compound; symmetry; system; functional; remark; result; experimental value
ordered In0.5Al0.5As0.25Sb0.75; Pmm2, #25; +1.6% biaxial strain in the (100) plane, other dimensions held; PET-OMAD-S (machine-learned potential); without LO-TO splitting; top optical phonon 313 cm-1; -
Pd2GeSi; Pmn21; +1% uniaxial strain along [010]; GGA-PBE; -; volume 15.9 Å³/atom; -
BiSbSeTe2; -; two-dimensional structure, +1.5% biaxial strain in its plane; WC; doubtful; electron affinity 4.44 eV; -
Ta2O5; Pmmn; +2.4% biaxial strain in the (001) plane; SevenNet-0 (machine-learned potential); -; volume 14.8 Å³/atom; unstrained Ta2O5 (Pmmm): volume 12.73 Å³/atom (diffraction)
CaPbTi2O6; P4/mmm, #123; -; GGA-PBEsol; -; volume 11.7 Å³/atom; -
MgCdSnO3; P4mm; -; SevenNet-l3i5 (machine-learned potential); doubtful: it includes the strain energy of another functional's geometry; energy of formation -1.37 eV/atom; -
HfMo2N3; Cm, #8; -; PET-MAD-S 1.6 (machine-learned potential); -; energy of formation -0.90 eV/atom; -
Ru2FeV; Fm-3m, #225; -; GGA-PBE; -; "density of states within about 0.2 eV of the Fermi level 0.865 states/eV per atom; mean Fermi velocity 2.999 10⁵ m/s; spin polarisation near the Fermi level -9.47 %; largest spin moment on one atom 3.018 μB"; -
Hf2CoNi3Si4; C222, #21; -; GGA-PBE; -; volume 13.6 Å³/atom; -
fcc CrH2; -; -; r²SCAN; not the ground state; net moment 1.07 μB/atom; -
LiTiV2O6; Cm, #8; -; GGA-PBEsol; -; energy of formation -2.57 eV/atom; -
ordered Ba0.8Ca0.2SnO3; P4/mmm, #123; -; GGA-PBE; -; mean electron mass 0.15 m_e; -
Be3CoO4; Amm2; -; HSEsol; not the ground state; largest spin moment on one atom 2.450 μB; -
Sc2YAlO6; P-6m2, #187; -; HSE; -; calculated smallest direct gap 5.071 eV; -
SrAl2TiO6; P4/mmm, #123; -; MACE-MPA-0 (machine-learned potential); without LO-TO splitting; top optical phonon 875 cm-1; -
TiVO4; I-4m2; -; LDA; doubtful: it includes the strain energy of another functional's geometry; energy of formation -3.03 eV/atom; -
CuScCr2Se6; R3, #146; on the lattice of CuAlCr2Se6; GGA-PBE; -; "density of states within about 0.2 eV of the Fermi level 0.417 states/eV per atom; spin polarisation near the Fermi level 46.16 %; largest spin moment on one atom 2.596 μB"; -
ordered Ge0.5Si0.5O2; P2_1/c, #14; -0.5% uniaxial strain along [010]; GGA-PBEsol; -; "hole mass (harmonic mean over directions) 1.270 m_e; energy relative to the unstrained cell 0.178 meV/atom; uniaxial stress, positive in tension -1.227 GPa"; -
Na2FeO4; Cmcm, #63; spins alternating (001) planes; r²SCAN; -; net moment 0.00 μB/atom; -
Sr2FeTaO6; P4/mmm, #123; -; GGA-PBEsol; -; net moment 0.36 μB/atom; -
maricite NaMnPO4; Pnma; -; r²SCAN; not the ground state; longest distance from P to its first shell of neighbours 1.556 Å; -
SnSi2O6; C222, #21; +4.5% biaxial strain in the (001) plane; GGA-PBEsol; -; "longest distance from O to its first shell of neighbours 1.641 Å; strain normal to the (001) plane -6.380 %"; -
AgCuSe; P4/nmm, #129; +1.5% uniaxial strain along [110]; GGA-PBEsol; -; volume 16.9 Å³/atom; unstrained AgCuSe (Pmmn): volume 17.57 Å³/atom (diffraction)
LaAg2; P6/mmm, #191; on the lattice of LaZn2; r²SCAN; -; "density of states within about 0.2 eV of the Fermi level 0.677 states/eV per atom; mean Fermi velocity 4.982 10⁵ m/s"; -
ordered ZnS0.25Se0.5Te0.25; Pmm2, #25; +1% uniaxial strain along [100]; vdW-DF-cx; -; "energy relative to the unstrained cell 0.450 meV/atom; uniaxial stress, positive in tension 0.598 GPa"; -
NbTiMo2Si8; Pm, #6; -; PET-OMAD-S (machine-learned potential); without LO-TO splitting; top optical phonon 409 cm-1; -
tetragonal GeO2; -; at 3 GPa; r²SCAN; -; hole mass (harmonic mean over directions) 1.296 m_e; -
BaZnOS; Cmcm, #63; -3% uniaxial strain along [100], other dimensions held; r2SCAN+D3(BJ)-ATM; -; calculated smallest direct gap 3.160 eV; -
Sc6GaN7; Immm, #71; -1% biaxial strain in the (100) plane; GGA-PBEsol; -; volume 10.8 Å³/atom; -
SiWS5; I4mm; -; PET-OMAD-S (machine-learned potential); -; lowest optical phonon at the zone centre (negative if imaginary) -137.3 cm⁻¹; -
ordered In0.4Al0.6P0.4As0.6; R3m, #160; -; AM05; -; mean electron mass 0.09 m_e; -
NbO2; P4_2/mnm, #136; on the lattice of VO2; LDA; -; density of states within about 0.2 eV of the Fermi level 0.491 states/eV per atom; -